Simulation summary

| Crystal | Space group | Case | Method | Remark | Result | experiment |
|---|---|---|---|---|---|---|
| Ni2MgO4 | Cmcm, #63 | at the lattice parameters of MgTi2O4 | r2SCAN | - | density of states N(E) averaged over approximately E_F ± 0.4 eV 0.271 states/eV per atom; spin polarization P close to the Fermi level 86.87 %; highest spin moment of any atom 1.011 μ_B | - |
| ZnPdO2 | R-3m, #166 | - | PET-OMat-S (machine-learned potential) | - | elastic modulus C44 43.32 GPa; isotropic Poisson ratio (VRH) 0.332; polycrystalline longitudinal sound velocity 5.331 km/s; polycrystalline shear wave velocity 2.674 km/s; θ_D from elastic constants 390.4 K | - |
| tungsten monocarbide (WC) | P63/mmc, #194 | - | PBEsol | - | average volume per atom 10.4 Å^3/atom | WC (P-6m2): volume 10.38 Å³/atom (diffraction) |
| VNbS2Se2 | P-3m1, #164 | - | rMS-RPBEl | - | computed band gap 0.00 eV | - |
| Y2Co5P2 | P4/mmm | -3% biaxial strain in the (001) plane | HSE06 | - | density of states N(E) averaged over approximately E_F ± 0.2 eV 0.315 states/eV per atom | - |
| Pd3Pt2Ni3 | R3m | - | PET-OMat-S (machine-learned potential) | - | G_Hill 70.15 GPa; E_VRH 187.5 GPa; elastic modulus C11 303.6 GPa; elastic modulus C12 148.0 GPa; elastic modulus C13 125.3 GPa; elastic modulus C33 319.2 GPa | - |
| BiScS3 | R3c, #161 | (0001)-plane biaxial strain: +2% | HSE06 | - | lattice parameter a 6.964 angstrom; c lattice constant 17.50 angstrom; calculated density 4.746 g/cm³; mean distance to the closest neighbouring atom 2.607 angstrom; shortest Bi nearest-neighbour distance 2.718 angstrom; largest Bi–ligand distance in the first coordination shell 2.949 angstrom | - |
| B2Al2NP3 | P3m1 | - | PBEsol | - | elastic modulus C33 344.1 GPa; elastic modulus C44 52.93 GPa; isotropic Poisson ratio (VRH) 0.259; empirical Vickers hardness estimate 10.70 GPa; polycrystalline longitudinal sound velocity 8.751 km/s; polycrystalline shear wave velocity 4.989 km/s | - |
| Zn2LaSrSi2 | P-3m1, #164 | (0001)-plane biaxial strain: +1.5% | SevenNet-l3i5 (machine-learned potential) | - | strain energy per atom 3.693 meV atom⁻¹; average in-plane normal stress (+ tensile, − compressive) 1.634 GPa | - |
| Sc2S2Se | R3m, #160 | - | PET-OMAD-S+D3(BJ) (machine-learned potential) | - | softest optical mode frequency at q = 0 (negative if unstable) 89.03 1/cm | - |
| PbHgNaSb | F-43m, #216 | - | r2SCAN | - | average volume per atom 28.5 Å^3/atom | - |
| AuSrP | I-4m2, #119 | - | AM05+U+SOC | - | density of states N(E) averaged over approximately E_F ± 0.2 eV 0.199 states/eV per atom | - |
| Ag4Pd4La3 | Immm, #71 | at the lattice parameters of La3Pd4Zn4 | PBEsol | - | density of states N(E) averaged over approximately E_F ± 0.4 eV 0.470 states/eV per atom; G_Hill 22.75 GPa; E_VRH 64.51 GPa; isotropic Poisson ratio (VRH) 0.418; polycrystalline longitudinal sound velocity 4.069 km/s; polycrystalline shear wave velocity 1.531 km/s | - |
| SnNiCo2 | P4/mmm, #123 | - | HSEsol | without LO-TO splitting | highest Γ-point phonon frequency 262 1/cm | - |
| CuAgPdS4 | Imma, #74 | at 1.5 gigapascals | r2SCAN | doubtful: the average over energy may be far from the value at the Fermi level itself, and can even change the other way | density of states N(E) averaged over approximately E_F ± 0.4 eV 0.431 states/eV per atom | - |
| ZnCd4S4Se | P1 | -1.5% uniaxial strain along [010] | sX-LDA | - | computed E_g^dir 1.722 eV | - |
| Li6PO5Br | F-43m, #216 | - | PBEsol | doubtful | hole conductivity effective mass (directional harmonic mean) 2.406 m0 | - |
| β-indium(II) selenide | - | (0001) plane strained biaxially by +2%, remaining dimensions unchanged | PBEsol0 | - | computed band gap 1.32 eV | unstrained InSe (P63/mmc): band gap 1.27 eV (300 K, optical absorption) |
| ditantalum silicide (Ta2Si) | I4/mmm, #139 | - | HSE06 | - | computed band gap 0.00 eV | Ta2Si (I4/mcm): band gap 0 eV (metallic, no gap) |
| KRbC2O2 | Cmcm, #63 | ε = +3% along [010], all other strain components zero | DD-r2SCANH | - | computed band gap 5.08 eV | - |
| Ni4HfP2 | P42/mnm, #136 | - | PBE | - | formation energy from the elements -0.78 eV/atom | - |
| YIrF6 | R-3, #148 | - | HSE06 | - | computed band gap 4.44 eV | - |
| SnZr2SrBa2O9 | P-3m1, #164 | - | r2SCAN | - | formation energy from the elements -3.27 eV/atom | - |
| SnNiLa2O6 | P4/mmm, #123 | at 4.5 gigapascals | PBEsol | - | magnetic moment per atom 0.05 Bohr magnetons per atom | - |
| TiRu3CN3 | P3m1 | - | PBEsol | - | formation energy from the elements -0.03 eV/atom | - |
| GaCaF5 | Immm, #71 | - | r2SCAN | - | average volume per atom 14.4 Å^3/atom | - |
| GaFeMn6O2 | Fm-3m, #225 | - | PBEsol | - | average volume per atom 11.3 Å^3/atom | - |
| C2Cl4N3P | Cmcm | +1.5% biaxial strain in the (010) plane | HSE06+D3 | - | computed E_g^dir 4.979 eV; strain energy per atom 0.121 meV atom⁻¹; average in-plane normal stress (+ tensile, − compressive) 0.168 GPa | - |
| SrLi2Au2Al2 | R-3m | on the lattice of SrMg2Au2Al2 | r2SCAN | - | density of states N(E) averaged over approximately E_F ± 0.2 eV 0.499 states/eV per atom; G_Hill 10.85 GPa; E_VRH 29.32 GPa; elastic modulus C11 85.36 GPa; elastic modulus C12 45.13 GPa; elastic modulus C13 18.81 GPa | - |
| La2GeCl2 | R-3m, #166 | (0001)-plane biaxial strain: +0.8% | r2SCAN+D3(BJ) | - | average electron effective mass 0.44 m0 | - |
| Mo4GeC2P | P-6m2, #187 | - | r2SCAN | - | R(589 nm) 59.30 %; refractive index at 589 nm 2.715; refractive index at 193 nm 2.307; extinction coefficient at 193 nm 2.480 | - |
| TiVO4 | I-4m2 | -1.5% biaxial strain in the (001) plane | r2SCAN | - | lattice parameter a 3.697 angstrom; c lattice constant 9.699 angstrom; calculated density 4.079 g/cm³; mean distance to the closest neighbouring atom 1.899 angstrom; shortest Ti nearest-neighbour distance 1.906 angstrom; largest Ti–ligand distance in the first coordination shell 2.024 angstrom | - |